Within HSE, Na6Si2O7 in P-1 is found to have a calculated lowest direct bandgap of 5.30 eV.
Within GGA-PBE, Fe4CoIr3 in P4/mmm, tetragonal is found to have a crystal density of 13.66 g cm⁻³, an energy relative to competing phases of 75 meV atom⁻¹, an atomisation energy per atom of 5.85 eV atom⁻¹ and a density of states at the Fermi level of 0.61 per eV per atom.
Within r²SCAN, EuPdPt2 in R-3m, rhombohedral is found to have a magnetic moment of 1.68 μB/atom.
Within r²SCAN, YMnAs2 in P21/m, monoclinic is found to have a magnetic moment of 0.00 μB/atom.
Mn5FeSi2 in P-4m2 was studied in r²SCAN, where its mean atomic volume equals 11.4 A^3/atom.
Within r2SCANh, BaHo2PdO5 in P4/mbm, tetragonal is found to have a mean atomic volume of 13.6 A^3/atom. In experiments on it, the volume is 13.84 Å³/atom (diffraction).
CoFe3O6 in Cm, monoclinic was studied in r2SCAN+U, where its calculated band gap E_g equals 1.55 eV.
Within r²SCAN, Sc(CN2)F in Pmmm, orthorhombic is found to have a mean atomic volume of 14.3 A^3/atom.
shandite-type Pd3Pb2S2 was studied in r²SCAN, where its E_f equals -0.48 eV atom⁻¹.
K2Ti5O8N2 in C2/m, monoclinic was studied in r²SCAN, where its E_f equals -2.76 eV atom⁻¹.
Within HSE, CaPtO2 in C2/m, monoclinic is found to have an E_f of -1.71 eV atom⁻¹.
Na2NiPdF6 in P21/c was studied in r2SCAN+U, where its maximum on-site magnetic moment equals 1.74 μ_B, its saturation magnetisation μ_0M_s equals 0.00 T and its energy of the lowest non-ferromagnetic order relative to the ferromagnetic state equals -14 meV per magnetic atom.